monoclinic ZnCd3Te4 (No. 8), -3% biaxial strain in the (001) plane
functional: LDA
hole effective mass (harmonic mean over directions): 0.184 m0
total energy per atom referenced to zero strain: 11.29 meV/atom
mean in-plane normal stress in the tension-positive convention: -1.931 GPa

monoclinic zinc metasilicate (ZnSiO3) (No. 8)
functional: PBE+D4
electron effective mass: 0.31 m0

Al (Im-3m)
functional: PW91
remark: doubtful: it includes the strain energy of another functional's geometry
ΔE vs. FCC: 100.8 meV/atom

cubic perovskite cesium cadmium chloride
functional: GW (G0W0 from PBE)
calculated band-gap energy: 3.74 eV
lab value: CsCdCl3 (P63/mmc): optical gap 4.75 eV (optical absorption)